Calculated properties

MgSO4 (I41/amd), (110) surface, 4.7 Å film | HISS | calculated bandgap energy 7.90 eV
AlGaHf(100) slab (P4/nmm), t_film = 3.8 Å | LDA | vacuum work function 4.37 eV
HfGeO₄ (P4/nbm) | GGA-PBEsol | transverse acoustic velocity vT in polycrystalline form 3.029 km s⁻¹ | Debye temperature from elastic wave velocities 469.9 K
NiFr₂O₂ (I4/mmm), oxygen-site chlorine, 1 out of 10 | sX-LDA (remark: doubtful) | calculated widest DOS gap near the Fermi level EF 1.865 eV
KAgF3 (Pnma), (100) surface, 12.3 Å film | r²SCAN | surface energy per unit area 0.31 J m⁻²
Sr₃AsBi(100) slab (Pmmn), t_film = 4.8 Å | r2SCAN+SOC (remark: doubtful: it includes the strain energy of another functional's geometry) | surface energy per unit area 0.64 J m⁻²
HfCu4Zn4 (I4/mmm), (100) surface, 16.8 Å film | HSE | average DOS within approximately ±0.2 eV of the Fermi level 0.269 states/eV per atom
InAl3As3Sb (P3m1), (11-20) surface, 6.2 Å film | HSE | electron affinity χ 4.23 eV
Ga₄Pd₂RuCa (R-3m), calcium-site strontium, 1 out of 4 | r2SCAN+SOC (remark: doubtful: it includes the strain energy of another functional's geometry) | substitution energy E_sub -0.01 eV
ordered MgIn₀.₅Ga₀.₅ (P4/mmm), neutral indium on the magnesium site, vs. pure elements, 32 atoms/cell | LDA (remark: doubtful: it includes the strain energy of another functional's geometry) | defect formation enthalpy ΔHf 0.21 eV
InCoSc₂(110) slab (P4/mmm), t_film = 8.9 Å | r²SCAN | nearest-neighbor distance averaged over all atoms 2.771 Å | height difference between the highest and lowest nuclei in the film 7.089 Å | minimum atomic pair distance r_min 2.561 Å
hcp Ba (P63/mmc), (0001) surface, 14.2 Å film | r²SCAN | surface energy per unit area 0.33 J m⁻²
Ti6InBi (Amm2), neutral Ti-on-In antisite, 32-atom cell, from the pure elements | r2SCAN+SOC (remark: doubtful: it includes the strain energy of another functional's geometry) | defect formation enthalpy ΔHf 0.90 eV
BiSeBr (P6₃mc), two-dimensional (2D) nanosheet, 3-layer | r2SCAN-L | calculated direct gap Eg,dir 1.351 eV [experiment: BiSeBr (Pnma): smallest direct gap = 1.54 eV (film, room-temperature photoluminescence peak)]
AuCs₅As₂ (R-3m), gold-site nickel, 1 out of 4 | HSE12 | net magnetic moment of the simulation cell (spin only) 1 Bohr magnetons | maximum local spin moment 0.966 Bohr magnetons
BiCu₃S₄(010) slab (Pmn2₁), t_film = 13.0 Å | BEEF-vdW | average DOS within approximately ±0.2 eV of the Fermi level 0.784 states/eV per atom